Q: What does DFT-HSE06 give for monoclinic tungsten indium oxide (WInO$_4$) [P2$_1$/c] (uniaxial [100] strain of -3.6%)?
A: The density of states within about 0.4 eV of the Fermi level is 0.318 states/eV per atom, the energy relative to the unstrained cell is 7.441 meV/atom and the uniaxial stress, positive in tension is -5.439 GPa.

Q: What does r2SCAN+D3(BJ) give for triclinic SbClBr$_2$ [P1]?
A: The formation energy is -0.93 eV/atom.

Q: What does AM05 give for orthorhombic zinc bismuth phosphide (ZnBiP) [I2$_1$2$_1$2$_1$]?
A: The density of states within about 0.2 eV of the Fermi level is 0.035 states/eV per atom.

Task: estimate the DFT-PBEsol result for orthorhombic scandium indium yttrium nitride (Sc$_3$InYN$_5$) [Imm2].
Answer: lowest optical phonon at the zone centre (negative if imaginary) 101.1 cm⁻¹

Q: What does DFT-HSE06 give for beta′-MoO3 [P21/c] (-1% biaxial strain in the (001) plane)?
A: The calculated smallest direct gap is 2.620 eV.
Measurements on MoO3 (orthorhombic alpha-MoO3, Pnma) find a smallest direct gap of 3.2 eV (nanostructure, diffuse reflectance spectroscopy).

Q: What does HSE12s give for tetragonal intermetallic BaMg$_2$In$_2$ [I4/mmm] (lattice parameters set to BaMg$_2$Au$_2$ values) (remark: without LO-TO splitting)?
A: The highest zone-center phonon frequency is 262 cm-1.

Task: estimate the optB86b-vdW result for orthorhombic Sc$_3$Rh$_3$Fe$_2$CoCd$_3$ [Imm2] (remark: doubtful: it includes the strain energy of another functional's geometry).
Answer: formation energy -0.22 eV/atom

Q: What does SevenNet-0 (machine-learned potential) give for ZrNiAuAl [P-6m2]?
A: The volume is 16.9 Å³/atom.

Q: What does DFT-PBEsol give for Sn3Pb5O12 [P1] (remark: doubtful)?
A: The hole mass (harmonic mean over directions) is 2.856 m_e.

Task: estimate the SevenNet-l3i5+D3(BJ) (machine-learned potential) result for BiNO2F6 [Cmmm].
Answer: lowest optical phonon at the zone centre (negative if imaginary) -37.99 cm⁻¹

Q: What does PET-OMAD-S (machine-learned potential) give for monoclinic ordered ZrTa$_{0.5}$Nb$_{0.5}$O$_4$F [P2] ((001)-plane biaxial strain: +2.25%, cell clamped out of plane)?
A: The energy relative to the unstrained cell is 14.82 meV/atom and the mean in-plane stress, positive in tension is 7.492 GPa.

Task: estimate the DFT-PBEsol result for orthorhombic intermetallic RuPt [Pmmn].
Answer: volume 14.2 Å³/atom

Task: estimate the HISS result for Ta5Pd2 [I4/mmm].
Answer: calculated band gap 0.00 eV

Q: What does EAM (force field) give for orthorhombic intermetallic Ti$_2$Mo [Cmcm] (remark: doubtful: it relaxed to a cell whose proportions differ from the given one's by over 8%; without LO-TO splitting)?
A: The highest zone-center phonon frequency is 318 cm-1.

Task: estimate the HSE12s result for Pd6In3Hf2Ga [Cmmm].
Answer: volume 17.3 Å³/atom

Q: What does SCAN give for tetragonal ordered Mg$_{0.5}$Hg$_{0.5}$SnAs$_2$ [I-4] (remark: doubtful: it includes the strain energy of another functional's geometry)?
A: The formation energy is -0.19 eV/atom.